compound  symmetry  case  method  result  lab value
Pd6HfSc  P63/mmc, #194  -  r²SCAN  shear modulus 77 GPa; Young modulus 203 GPa  -
BaSiO3  P21/c, #14  -  r²SCAN  enthalpy of formation -3.22 eV atom⁻¹  BaSiO3 (P212121): formation enthalpy = -1623.6 kJ/mol (298 K)
Cu4Zr3Si4  Immm, #71  -  r²SCAN  fraction of the positive contribution to thermal expansion canceled by modes with negative Grüneisen parameters at 300 K (r2SCAN) 0.00 %; fully quasi-harmonic mean linear thermal expansivity at T = 300 K computed with r2SCAN 10.6 ×10⁻⁶ K⁻¹; r2SCAN mismatch in average coefficient of linear thermal expansion at 300 K against a target of 21 × 10⁻⁶/K 10.9 ×10⁻⁶ K⁻¹  -
MnMgAg2O4  P2/c, #13  -  r²SCAN  net magnetic moment μ 0.00 Bohr magnetons per atom  -
LuWN2  Pnma  -  r2SCAN+rVV10  enthalpy of formation -1.37 eV atom⁻¹  -
ZnNi3B2  C2/m, #12  -  r²SCAN  bulk modulus B 216 GPa  -
Tl3HgRh  C2/m, #12  -  isotropic Eliashberg theory in PBEsol  superconducting transition temperature from isotropic Eliashberg theory 1.1 K  -
Sn2TiO6  P42/mnm, #136  -  r2SCANh  net magnetic moment μ 0.00 Bohr magnetons per atom  -
HfZn2O4  C2/m, #12  -  r²SCAN  enthalpy of formation -2.50 eV atom⁻¹  -
defect chalcopyrite ZnGa2Se4  I-4  -  DD-RSH-CAM with spin-orbit coupling  theoretical band-gap energy 2.84 eV  band gap = 2.2 eV (defect chalcopyrite, 298 K, approximate)
CdZnSeS  R3m  -  HSE06  theoretical lowest direct bandgap 1.63 eV; theoretical band gap including spin-orbit coupling 1.49 eV  Cd0.5Zn0.5S0.5Se0.5 (wurtzite, P63mc): band gap = 2.45 eV (film, 300 K, optical transmission)
LaPS  Pnma  -  Boltzmann equation in r2SCAN  off-diagonal share of the lattice thermal conductivity at 300 K from r2SCAN Boltzmann transport 2.84 %; r2SCAN Boltzmann-transport lattice thermal conductivity anisotropy (highest/lowest direction) at 300 K 2.53; κ_lat along the lowest-conductivity axis (T = 300 K, r²SCAN) 2.93 W m⁻¹ K⁻¹; average relative linewidth ⟨Γ/ω⟩ at 300 K from the r2SCAN phonon Boltzmann equation 1.02 %; isotropic average of the lattice thermal conductivity tensor at 300 K (Boltzmann transport, r2SCAN meta-GGA) 5.13 W m⁻¹ K⁻¹  -
Mn3Cd2O8  C2/m, #12  -  r2SCAN+U  volumetric mass density 5.86 g/cm3; energy relative to competing phases -42 meV atom⁻¹  -
ZrYF7  P21, #4  -  r2SCAN0, of the electrons alone, at long wavelengths  birefringence magnitude 0.011; refractive index n 1.445  -
V8Ni  I4/mmm  (301) surface, no spin  r²SCAN  surface formation energy 2.77 J m⁻²  -
Nb2SrO6  Pbcn, #60  -  HSE06  theoretical lowest direct bandgap 5.48 eV; theoretical band gap including spin-orbit coupling 5.47 eV; volumetric mass density 5.07 g/cm3; energy relative to competing phases 10 meV atom⁻¹  Nb2SrO6 (P21/c): band gap = 4.18 eV (powder, UV-vis diffuse reflectance absorption edge); Nb2SrO6 (monoclinic, P21/c): density = 5.11 g/cm³ (298 K)